DFT results

crystal  space group  theory  result  experiment
Ge2SiS6  C2/c  HSE06 hybrid DFT  calculated smallest valence-to-conduction band separation at the same k-point 2.94 eV  -
Ni3(PO4)2  Cmce  r2SCAN+U  volume 10 A^3/atom  Ni3(PO4)2 (P21/c): volume = 10.65 Å³/atom (diffraction)